Calculated properties

cubic HGaO₂ (space group Pa3̄, cubic) by HSE06@PBE -> calculated electronic band gap 3.91 eV [measured: HGaO2 (Pnma): band gap 4.9 eV (nanostructure, UV-vis absorption)]